Calculated properties

Within DFT (LDA), a sheet of MoW3Se8 (remark: doubtful: it includes the strain energy of another functional's geometry) is found to have an E_mix (reference: MoSe2 and WSe2 sheets of the same type) of -1.226 meV per atom. Within revPBE, a neutral In-on-Tl antisite defect in TlInS2-II (28-atom supercell, elemental reference states) (remark: doubtful: it includes the strain energy of another functional's geometry) is found to have an E_f of 0.23 eV. A neutral B-site vacancy in RuB2-type OsB2 (cell size N_atoms = 24) was studied in DFT-r2SCAN, where its density of states N(E) averaged over approximately E_F ± 0.4 eV equals 0.174 states/eV per atom. SnSiO4 (Cmmm) was studied in DFT (LDA), where its Hill shear modulus equals 142.5 GPa and its E_Hill equals 358.9 GPa. The (010) surface of PtNiGeSi (P21/m) (3.6 Å film) was studied in DFT-PBE, where its electron work function equals 4.52 eV. A 2D form of Pt4O4SeS3 (P3m1) (1L) was studied in HSE06@PBE (remark: doubtful), where its E_vac − E_CBM equals 4.11 eV. Within DFT (LDA), a neutral Ba-site vacancy (8-fold site) in Ba3GeO5 (I4/mcm) (36-atom supercell, elemental reference states) is found to have an E_f of 7.55 eV. The (101) surface of Zr4AuP (P4/mcc) (8.3 Å film) was studied in PET-OMAD-S (machine-learned potential), where its surface formation energy equals 1.60 J m-2. Within DFT-PBE, a (11-20) slab of SnSi2Ge3 (P3m1) (4.1 Å thick hydrogen-passivated film) is found to have a surface energy referenced to the bulk and molecular H2 of 0.223 J m-2. Within DFT-r2SCAN, a Mn-for-Li substitution (site 1 of 2) in TiNb3Li4 intermetallic (R-3m) (1-in-16 doping, with -1% equibiaxial strain parallel to (111)) is found to have a ΔE_sub of -1.73 eV. Within HSE06@PBE, a 2D form of hexagonal GaTe (2 ML) is found to have a calculated E_g (direct) of 1.864 eV. In the lab, GaTe (P63/mmc) shows a smallest direct gap of 1.45 eV (film, optical transmission). A (11-20) slab of PtSeTe (P3m1) (9.8 Å slab) was studied in DFT-PBE, where its electron work function equals 4.96 eV.